Computed values

* Co₄RuMo (F4̄3m, no. 216): rMS-RPBEl (remark: doubtful) V/N 11.9 Å³ per atom
* NbVN2 (Imm2): vdW-DF V/N 10.2 Å³ per atom
* CoRhMnHf (F4̄3m, no. 216): WC V/N 14.3 Å³ per atom
* BiInS₂ (R3̄m, no. 166): OFR2 V/N 25.3 Å³ per atom
* Cu₂BeSiS₄ (I4̄2m, no. 121): DFT (PBEsol) V/N 16.3 Å³ per atom
* BaPb2Te3 (P-3m1): SCAN+rVV10 V/N 37.0 Å³ per atom
* LiGeN (Pnma, no. 62): HSE06 hybrid DFT V/N 26.3 Å³ per atom
* Al7P5Sb2 (R3m): DFT (PBEsol) V/N 22.8 Å³ per atom
* Sb2Te3 (R-3c), -2% uniaxial strain along [1-100]: SevenNet-l3i5 (machine-learned potential) V/N 40.9 Å³ per atom [observed: unstrained Sb2Te3 (R-3m): volume = 31.97 Å³/atom (302 K, diffraction)]
* V₃Sb₂ (R3̄m, no. 166): MACE-MPA-0 (machine-learned potential) V/N 17.9 Å³ per atom
* CsCl-type BaO: revTPSS V/N 18.0 Å³ per atom
* Zn₂SiO₄-II: r2SCAN meta-GGA V/N 11.4 Å³ per atom [observed: Zn2SiO4 (R-3): volume = 12.52 Å³/atom (diffraction)]
* PbO (Fm-3m): DFT-LDA V/N 16.9 Å³ per atom [observed: PbO (P4/nmm): volume = 19.88 Å³/atom (300 K, diffraction)]
* Pd₃RuGe₂Si₂ (P4mm, no. 99): MACE-MPA-0 (machine-learned potential) V/N 14.8 Å³ per atom
* Ba2AgSbO6 (I4/m), -1.2% uniaxial strain along [001]: HSE06 hybrid DFT V/N 14.4 Å³ per atom
* A15 AuTa₃, +1.2% uniaxial strain along [110]: DFT (PBEsol) V/N 17.4 Å³ per atom [observed: unstrained AuTa3 (Pm-3n): volume = 17.78 Å³/atom (diffraction)]
* AlInPt₆ (P4/mmm, no. 123): HSE06 hybrid DFT V/N 15.3 Å³ per atom
* InN (P6₃/mmc, no. 194): GFN1-xTB (tight binding) V/N 15.2 Å³ per atom [observed: InN (P63mc): volume = 15.39 Å³/atom (diffraction)]
* In₅PdY₃ (P6̄2m, no. 189), -1.5% uniaxial strain along [1-100]: DFT (PBEsol) V/N 23.1 Å³ per atom
* Y2Ag5Si2 (P4/mmm): vdW-DF-cx V/N 18.9 Å³ per atom
* ReK₂F₆ (P3̄m1, no. 164): r2SCAN meta-GGA V/N 14.9 Å³ per atom [observed: volume = 15.34 Å³/atom (diffraction)]
* ZrLaN₂ (R3̄m, no. 166), +0.75% biaxial strain in the (0001) plane: SG4 V/N 14.3 Å³ per atom
* NaF5 (I41/amd), at 5 GPa: MACE-MPA-0 (machine-learned potential) V/N 12.8 Å³ per atom
* Al₃Cu₂CoTaScLi (Pm, no. 6), +0.8% biaxial strain in the (001) plane: DFT (PBEsol) V/N 14.9 Å³ per atom